Computed values

WCrS2Se2 (#156), neutral sulfur vacancy (VS) (next to 3 W), 24-atom cell, from the pure elements by PET-OMat-S+D3(BJ) (machine-learned potential) → E_f 3.66 eV
TaWMoP3 (#6) by LDA → N(E) within ~0.4 eV of EF 0.402 states/eV per atom
D022-TiGa3, (100)-oriented surface, 3.7 Å film by PBEsol → N(E) within ~0.2 eV of EF 0.847 states/eV per atom
YB6 (Pm-3m) by PBEsol → N(E) within ~0.2 eV of EF 0.122 states/eV per atom
NaLi3AgCl3Br2 (#44) by PBEsol → mean electronic dielectric constant ε∞ 3.483, mean long-wavelength refractive index 1.866
CoPdNi (#156), (11-20)-oriented surface, 5.2 Å film by PBEsol → N(E) within ~0.2 eV of EF 1.206 states/eV per atom, spin polarization around the Fermi energy -76.09 %, maximum atom-resolved spin moment 1.997 μ_B
Hf3As2S3 (#189), (10-10)-oriented surface, 18.5 Å film by PBEsol → mean nearest-neighbour (NN) spacing 2.499 Å, geometric slab thickness excluding atomic radii 16.67 Å, min. internuclear distance 2.282 Å
SnSb2S2Te2 (#160), phosphorus at the tellurium position (PTe) (3-fold site), 1 in 8 by PET-MAD-S 1.6 (machine-learned potential) (remark: doubtful: it includes the strain energy of another functional's geometry) → substitution energy 0.51 eV
BN (boron nitride) (#187) by GLLB-SC → electron effective mass 0.85 m0
LiTiO2 (#123), (110)-oriented surface, 6.3 Å film by MACE-MPA-0 (machine-learned potential) → surface energy 0.53 J/m^2
NaGaSi2O6 (#15) by HSE06@PBE → computed band-gap energy 6.28 eV
Mg2AgAu (P4/mmm) by PET-MAD-S 1.6 (machine-learned potential) → average volume per atom 17.6 Å³/atom
Mo6IrPt (#200) by PBEsol → N(E) within ~0.4 eV of EF 1.057 states/eV per atom
HfZrTi2N4 (#12), neutral zirconium vacancy (VZr), 32-atom cell, from the pure elements by r2SCAN → E_f 2.01 eV
FeTaO4 (iron orthotantalate) (#63) by r2SCAN → hole effective mass mh* harmonically averaged over directions 3.048 m0, maximum atom-resolved spin moment 4.157 μ_B [lab value: FeTaO4 (P42/mnm): ordered moment 2.96 μB (for Fe, 77 K)]
InGa4Sb5 (#160) by PET-OMat-S (machine-learned potential) → average volume per atom 31.3 Å³/atom
TiSi3C4 (#156) by HSE06 → computed band-gap energy 1.70 eV
CdZn3O4 (#38) by PBEsol → bulk modulus 120 GPa
3R-molybdenum sulfoselenide by GLLB-SC → computed band-gap energy 1.07 eV [lab value: MoSeS (Janus 1H monolayer, P3m1): optical gap 1.75 eV (monolayer, 77 K, photoluminescence)]
α-elemental gallium, (001)-oriented surface, 9.0 Å film by PET-OMAD-S (machine-learned potential) → surface energy 0.65 J/m^2 [lab value: Ga (Cmce): mean surface energy 0.77 J/m² (293 K)]
InAlN2 (#156) by PBEsol → cell length a 3.308 Å, c-axis lattice parameter 5.446 Å, mass per unit volume 5.464 g/cm3, mean nearest-neighbour (NN) spacing 1.956 Å, min. internuclear distance 1.871 Å
CdZnTe2 (I-42d), (110) surface, 4.5 Å film by PW91 → E_vac − E_VBM 5.40 eV
Mg5Zn2O7 (#2), neutral zinc-on-magnesium antisite (ZnMg) (site 3 of 3), 28-atom cell, from the pure elements by PBE → E_f 2.89 eV
AuInGa (F-43m), Pb substituting for In, 1 in 8 by PBEsol → cell length a 6.360 Å, average distance from the dopant site to its 4 nearest neighbors 2.819 Å, ΔV/V (per-atom volumes) 1.156 %
InAl2As3 (#156), (11-20)-oriented surface, 8.3 Å film by SCAN → computed band-gap energy 1.45 eV
SnPtS2Se2 (Pm), sheet, 1 layer by LDA (remark: doubtful) → electron affinity χ 4.77 eV
AlB2 (P6/mmm), Pb substituting for Al, 1 in 18 by PBEsol → substitution energy 4.99 eV
alpha-germanium(II) telluride, (11-20)-oriented surface, 8.3 Å film by HSE06@PBE → electron affinity χ 3.87 eV [lab value: GeTe (R3m): electron affinity 4.2 eV (2e+20 carriers per cm³, from Al-Al2O3-GeTe junction, tunnelling)]
IrCo2Ga3 (P4/mmm), (110) surface, 4.1 Å film by PBEsol → surface energy 1.80 J/m^2
Na2InGa3O6, 2D sheet by PW91 (remark: doubtful) → electron affinity χ 3.58 eV
CdNiTi2O6 (#146), silver at the cadmium position (AgCd), 1 in 4 by PBE → cell length a 5.194 Å, c-axis lattice parameter 14.31 Å, average distance from the dopant site to its 6 nearest neighbors 2.337 Å, ΔV/V (per-atom volumes) -0.277 %
Mg3P2 (trimagnesium diphosphide) (#164) by MACE-MPA-0 (machine-learned potential) → heat of formation -0.62 eV/atom [lab value: Mg3P2 (Ia-3): formation enthalpy -464.42 kJ/mol (298 K)]